With r²SCAN+D3(BJ)-ATM, we obtain for CaSr3S4 (calcium strontium sulfide) [P4/mmm] (remark: without LO-TO splitting) a highest Γ-point phonon frequency of 287 cm⁻¹.
Experiment gives TeO2 (P41212) at ambient pressure a volume of 14.70 Å³/atom (diffraction). Calculations on TeO2 [C2] (at 1.5 GPa) with r²SCAN (remark: doubtful: it relaxed to a cell whose proportions differ from the given one's by over 8%) yield an average volume per atom of 14.9 Å³ per atom.
With BEEF-vdW, we obtain for CaCuAsN [P4/nmm] a ΔHf of -0.45 eV per atom.
With SCAN, we obtain for Hf2ZnCd intermetallic [P4/mmm] (with the lattice vectors of Hf2ZnIn) an average DOS within approximately ±0.2 eV of the Fermi level of 0.864 states/eV per atom and a mean carrier speed at the Fermi energy of 4.061 10⁵ m/s.